Crystal, Space group, Case, Theory, Remark, Calculated band gap Eg [eV], lab value
Hf2SnO6, P-3m1, -, GW (G0W0 from PBEsol), -, 3.90, -
Sc5GaN6, "P-6m2, hexagonal", uniaxially strained by -1.5% along [0001], DFT-HSE06, -, 2.10, -
demicheleite-(I) (bismuth thioiodide), -, uniaxially strained by +1.5% along [010], PBEsol+D3(BJ), -, 1.62, unstrained BiSI (Pnma): optical gap = 1.64 eV (optical absorption)
KLaSn2O6, P4/mmm, -, PBE+D3(BJ), -, 1.51, -
SC16 gallium monoarsenide, -, -, RPBE, -, 0.00, GaAs (F-43m): band gap = 1.4 eV (300 K)
TiSiTaC3, "Imm2, orthorhombic", -, DFT-PBE, -, 0.00, -
SnCdPbTe3, "Cm, monoclinic", uniaxially strained by +1.5% along [100], DFT-PBE, -, 0.00, -
InGaAsP, Cm, -2% biaxial strain in the (010) plane, HSE06@PBE, -, 0.89, -
Ru2Cl3Br3, "Pm, monoclinic", -, DFT (LDA), -, 0.00, -
NbVW2, P2/m, -, DFT-PBE, -, 0.00, -
Al2Ga2In3As7, "R3m, rhombohedral", (0001) in-plane biaxial strain of +0.5%, DFT-r2SCAN, -, 0.49, -
chlorine trifluoride (ClF3), "Cmc2_1, orthorhombic", -, HSE06@PBE, -, 4.61, -
dipotassium hexachlorotungstate (K2WCl6), "Fm-3m, cubic", P = 1 GPa, HSEsol, -, 0.00, -
BiTl, "P4/mmm, tetragonal", -, revPBE, -, 0.00, -
VTiHfTe6, "P3m1, trigonal", -, PBE+D3(BJ), -, 0.00, -
layered hexagonal aluminium nitride, -, relaxed from P63/mmc, GW (G0W0 from PBE), -, 4.77, "AlN (phase not stated): band gap = 6.2 eV (298 K, second group's measurement, ±0.1 eV, optical absorption)"
SnGa8GeO16, "P-1, triclinic", (010) in-plane biaxial strain of -3%, DFT-r2SCAN, -, 3.07, -
rhombohedral tungsten(IV) sulfide, -, -, GW (G0W0 from PBE), -, 1.27, optical gap = 2.07 eV (3R)
Sc2YAlO6, P-6m2, on the lattice of Sc2InAlO6, DFT-PBEsol, -, 3.47, -
SnGe5N8, R-3m, -, HSE06@PBE, -, 2.78, -
AlGaB2N4, "Cm, monoclinic", "+2.4% equibiaxial strain in (001), other strain components zero", HSE06@PBE, -, 5.23, -
OsZrSr2O6, "P4/mmm, tetragonal", -, DFT-PBEsol, -, 0.00, -
sodium metatantalate (NaTaO3), "R-3, rhombohedral", -, HSE06@PBE, -, 6.67, "NaTaO3 (Pnma): optical gap = 4.0 eV (at room temperature, from the onset of optical absorption)"
CuAsSe2, "P-4m2, tetragonal", -, AM05, doubtful: it relaxed to a cell whose proportions differ from the given one's by over 8%, 0.00, -